BaCa2(PO4)2 in R-3
functional: r²SCAN
r2SCAN gap without the coupling: 6.43 eV

Sr2AuP in R3m
functional: r²SCAN
r2SCAN gap without the coupling: 0.54 eV

Cs3NbSe4 in Pnma
functional: r²SCAN
r2SCAN gap without the coupling: 2.42 eV

Sr6Si2NBr in Fm-3m
functional: r²SCAN
r2SCAN gap without the coupling: 0.31 eV

PbIBr2 in C2/m
functional: r²SCAN
r2SCAN gap without the coupling: 1.88 eV

M-type yttrium tantalate
functional: r²SCAN
r2SCAN gap without the coupling: 4.66 eV
measured: band gap = 5.0 eV (transmittance)

ZrNbO4F in P222_1
functional: r²SCAN
r2SCAN gap without the coupling: 3.60 eV

C22H18F4I2N2S2 in P-1
functional: r²SCAN
r2SCAN gap without the coupling: 2.74 eV

C15H8BrNS2 in P-1
functional: r²SCAN
r2SCAN gap without the coupling: 2.24 eV

NH4Sb(PO4)F·H2O in P-1
functional: r²SCAN
r2SCAN gap without the coupling: 4.64 eV

RbTiSe3 in P-1
functional: r²SCAN
r2SCAN gap without the coupling: 0.82 eV

CuMg14AlO16 in P4/mmm
functional: r²SCAN
r2SCAN gap without the coupling: 0.98 eV